* NaBiSn2O6 in R3, rhombohedral: r2SCAN+D3(BJ)-ATM static dielectric constant κ 19.0
* low-pressure Mg3BN3: DFT-HSE06 average volume per atom 12.4 Å3/atom [experiment: volume = 12.46 Å³/atom (diffraction)]
* Cu2GeSe2Te in Imm2, orthorhombic: DFT (LDA) average DOS within approximately ±0.2 eV of the Fermi level 0.085 states/eV per atom
* CoAl in P6/mmm, hexagonal: r2SCAN+SOC calculated bandgap energy 0.00 eV [experiment: CoAl (Pm-3m): band gap = 0 eV (metallic, no gap)]
* Mo2SSe2Te in P3m1: DFT (LDA) average volume per atom 19.8 Å3/atom
* Ba3CaSe4 in P4/mmm, tetragonal: DFT-PBEsol calculated bandgap energy 1.75 eV
* SrAgP in P63/mmc, hexagonal: DFT-PBEsol lowest zone-center optical phonon frequency (negative if imaginary) 78.70 1/cm, directionally averaged lattice thermal conductivity κ_L at 300 K 4.247 W/mK, basal-plane (⊥ c) lattice thermal conductivity at T = 300 K 4.686 W/mK, κ_ph ∥ c at 300 K 3.370 W/mK, mean phonon thermal conductivity κ_ph at 300 K, excluding phonon-isotope scattering 4.291 W/mK
* NbRhCo4 in F-43m, cubic: PET-OMat-S (machine-learned potential) (remark: without LO-TO splitting) ω_max(Γ) 357 1/cm
* Cd3HgS2Se2 in R3m, rhombohedral: SevenNet-0 (machine-learned potential) (remark: without LO-TO splitting) ω_max(Γ) 264 1/cm
* Cu3PSe4 in I-42m, tetragonal: LDA+U bulk modulus B_0 78 GPa
* MgZn4STe4 in I-4: HISS calculated bandgap energy 2.84 eV
* CsLiMnTe2 in I-4m2, tetragonal: LAK (remark: not the ground state) hole eff. mass (directional harmonic avg.) 0.536 m_e, maximum atom-resolved spin moment 4.414 μ_B
* SrCa2Mg6Sb6 in P-31m, trigonal: PET-OMat-S (machine-learned potential) polycrystalline shear modulus in the Voigt-Reuss-Hill approximation 24.65 GPa, Young's modulus (Voigt–Reuss–Hill average) 61.23 GPa, largest normal-mode wavenumber at the simulation cell's Brillouin-zone center 245.8 1/cm, mixing energy relative to CaMg2Sb2 and SrMg2Sb2 in the P-3m1 structure 3.322 meV atom⁻¹, isotropic Poisson ratio (VRH) 0.242, polycrystalline P-wave velocity 4.301 km/s
* Zr4PdAg in Cmmm: DFT (LDA) average DOS within approximately ±0.2 eV of the Fermi level 0.551 states/eV per atom
* Nb4B2SnTe in P-6m2, hexagonal, +1.2% uniaxial strain along [11-20]: DFT-PBEsol average DOS within approximately ±0.2 eV of the Fermi level 0.406 states/eV per atom, energy difference ΔE with respect to the unstrained lattice 1.077 meV atom⁻¹, uniaxial stress (+ tensile, − compressive) 1.976 GPa
* rhombohedral Bi2Se3 in R-3m, rhombohedral, +1.2% uniaxial strain along [11-20]: GFN1-xTB (tight binding) lowest zone-center optical phonon frequency (negative if imaginary) 44.28 1/cm
* NbBSe in R-3m, rhombohedral, +1.5% uniaxial strain along [1-100]: r2SCAN+D3(BJ) lowest zone-center optical phonon frequency (negative if imaginary) 102.2 1/cm
* GeH2 in P43212, tetragonal: DFT-HSE06 calculated min. direct gap 2.095 eV
* TaNbMoRh in F-43m, cubic: MACE-MPA-0 (machine-learned potential) average volume per atom 16.5 Å3/atom
* YIn3O6 in R3, rhombohedral: DFT-PBEsol average volume per atom 13.1 Å3/atom
* CaLaIn4 in Imm2, orthorhombic, -1% uniaxial strain along [100]: r2SCAN+D3(BJ)-ATM average DOS within approximately ±0.2 eV of the Fermi level 0.497 states/eV per atom, energy difference ΔE with respect to the unstrained lattice 0.646 meV atom⁻¹, uniaxial stress (+ tensile, − compressive) -0.771 GPa
* D022 MoNi3 in I4/mmm: DFT-PBEsol average DOS within approximately ±0.2 eV of the Fermi level 0.754 states/eV per atom, mean carrier speed at the Fermi energy 3.089 10⁵ m/s, polycrystalline shear modulus in the Voigt-Reuss-Hill approximation 107.8 GPa, Young's modulus (Voigt–Reuss–Hill average) 284.1 GPa, C11 351.3 GPa, C12 228.2 GPa
* In3PSb2 in I-4m2, tetragonal: DFT-r2SCAN average volume per atom 31.8 Å3/atom
* BaCaOS in P63mc, hexagonal: PBEsol+D3(BJ) bulk modulus B_0 58 GPa